Within r2SCAN+rVV10, CsVH3 (P4/mmm, tetragonal) is found to have an atomic volume of 16.3 Å3/atom.

TiNiSi-type NbOsSi was studied in r²SCAN, where its atomic volume equals 14.9 Å3/atom.

KAgBi2O4 (C2/m) was studied in r²SCAN, where its atomic volume equals 19.2 Å3/atom.

LaTiOsO6 (P2/c, monoclinic) was studied in r²SCAN, where its atomic volume equals 13.4 Å3/atom.

BiCdO2I (P21/m, monoclinic) was studied in HSE, where its atomic volume equals 23.5 Å3/atom.

Within r²SCAN, Na3RhH4 (Immm, orthorhombic) is found to have an atomic volume of 12.5 Å3/atom.

Within r2SCAN+U, CoF2 (P-3m1) is found to have an atomic volume of 11.6 Å3/atom. Experimentally, CoF2 (P42/mnm) has a volume of 11.68 Å³/atom (293 K, diffraction).

KCu2Mo2Cl9 (R32, rhombohedral) was studied in r²SCAN, where its atomic volume equals 25.9 Å3/atom.

Within GGA-PBE, Y3Ni (Pnma, orthorhombic) is found to have an atomic volume of 26.4 Å3/atom.

La3RuI3 (P21/m, monoclinic) was studied in r2SCAN+rVV10, where its atomic volume equals 36.4 Å3/atom. In the lab, it shows a volume of 36.19 Å³/atom (293 K, diffraction).

CsTlY2Te4 (P2/m, monoclinic) was studied in r2SCAN+rVV10, where its atomic volume equals 36.7 Å3/atom.

Within r²SCAN, TlAcS4 (P4/nbm, tetragonal) is found to have an atomic volume of 26.9 Å3/atom.

Within r2SCAN+rVV10, U3TiSb5 (P63/mcm, hexagonal) is found to have an atomic volume of 25.2 Å3/atom.

Li3FeN2 (lithium iron nitride) (P21/m, monoclinic) was studied in r²SCAN, where its atomic volume equals 9.3 Å3/atom.

Hf3Os5Ga2 (R-3m, rhombohedral) was studied in r²SCAN, where its atomic volume equals 15.8 Å3/atom.

Within GGA-PBE, Al2Nb6O11 (P-3m1) is found to have an atomic volume of 11.9 Å3/atom.

Within r2SCAN+rVV10, RbEuO2 (R-3m) is found to have an atomic volume of 17.7 Å3/atom. In experiments on it, the volume is 17.98 Å³/atom (diffraction).

Pb2TiVO6 (I4mm, tetragonal) was studied in GGA-PBEsol, where its atomic volume equals 13.0 Å3/atom.

KTlAg2S2 (Pm, monoclinic) was studied in r2SCAN+rVV10, where its atomic volume equals 25.4 Å3/atom.

Ba2CaBi2 (Cmc21, orthorhombic) was studied in r2SCAN+rVV10, where its atomic volume equals 43.4 Å3/atom.

Within r²SCAN, Ti6Nb2Se (P-62m, hexagonal) is found to have an atomic volume of 17.2 Å3/atom.

Within GGA-PBE, ErRh2Cd (Fm-3m, cubic) is found to have an atomic volume of 18.0 Å3/atom.

AlPO4 (aluminum phosphate) (Cm, monoclinic) was studied in GGA-PBE, where its atomic volume equals 19.0 Å3/atom. In the lab, AlPO4 (P3121) shows a volume of 12.89 Å³/atom (diffraction).

Mn3Pt2Te6I2 (P-3m1, trigonal) was studied in r2SCAN+rVV10, where its atomic volume equals 29.0 Å3/atom.